Simulation summary

Crystal; Symmetry; Case; experimental value; Functional; Remark; Electron band mass [mₑ]
CdAuF5; P-1; on the lattice of CaAuF5; -; HSE06; -; 1.26
Ba2SH2; I4/mmm, No. 139; -; -; r2SCAN; -; 0.54
Mg2CdGeO4; Cm, No. 8; -; -; r2SCAN; -; 0.50
Hg2Mg3S4Se; R3m; -; -; EV93; -; 0.21
SrCa4MgSe6; C2/m; -; -; PBEsol+D3; doubtful; 0.38
KB3S5; P1, No. 1; -; -; PBEsol; -; 1.03
WSe2; P-6m2; -; -; MS-PBEl; -; 0.54
BiTeF; P6_3mc, No. 186; -; -; r2SCAN+D3(BJ); -; 0.29
Rb2SCl4; I4/mmm; -; -; PBEsol; -; 0.87
SeO2; P2_12_12_1, No. 19; at 1 GPa; -; rev-vdW-DF2; -; 0.80
15R-ZnS; R3m, No. 160; -; ZnS (phase not stated): electron mass = 0.28 m_e (300 K); r2SCAN; -; 0.20
C6H14N4O4Se2; P-1, No. 2; -; -; HSE06+D3(BJ); doubtful; 3.86
La2WO6; Pmn21; -1.5% biaxial strain in the (001) plane; -; PBEsol; -; 1.39
tetragonal AgInS2; -; -0.5% strain applied along the [110] axis; -; PBEsol; doubtful: the gap is so narrow that the bands may be inverted; 0.06
RbTe; Pbam; +2.4% uniaxial strain along [100]; -; PBEsol; doubtful; 0.91
K3AlP2; C2/c, No. 15; -; -; SCAN; -; 0.34
ordered CaBiO2I0.25Br0.75; Cm, No. 8; -; -; PBEsol; doubtful: the k-points may have missed a band edge, or a crossing of bands; 0.64
Pb2MgGeS4; Pmm2, No. 25; -; -; TASK; -; 0.18
ordered KZr0.5Ti0.5O3; Cm, No. 8; +0.8% strain applied along the [100] axis; -; r2SCAN; -; 1.67
Ni2SiO4; Fd-3m; +1% biaxial strain in the (001) plane; -; PBEsol; doubtful; 0.98
scheelite-type SrMoO4; I4_1/a, No. 88; at 16 GPa; -; r2SCAN; doubtful; 3.18
SrSbAsO6; P312, No. 149; -; -; TASK; -; 0.56
MoSe2; P-6m2, No. 187; -; MoSe2 (1H monolayer, P63/mmc): electron mass = 0.8 m_e (monolayer, temperature dependence of Shubnikov-de Haas oscillation amplitude); r2SCAN+D3(BJ); -; 0.68
Cs2PdIClBr2; Pm, No. 6; -; -; PBEsol; doubtful; 0.89
Ta2Se5; Pmmn, No. 59; under biaxial strain of -1% in the (001) plane; -; HSE06+D3; -; 0.55
InAlS2Se; Cmc2_1, No. 36; -; -; rev-vdW-DF2; -; 0.21
InVO4; I4_1/a, No. 88; sheared by +3% between the [100] and [001] axes; -; r2SCAN; -; 1.16
ordered MnSe0.5Te0.5; Cm, No. 8; -; -; LDA; -; 1.27
C26H16O2; P21/c; at 1.5 GPa; -; rVV10; -; 1.19
Rb2LiAuH6; I4/mmm, No. 139; -; -; r2SCAN; -; 0.96
Sc2Zn2O5; P-3m1; -; -; LDA; -; 0.47
YGeTaO6; P312, No. 149; -; -; PBEsol; -; 0.61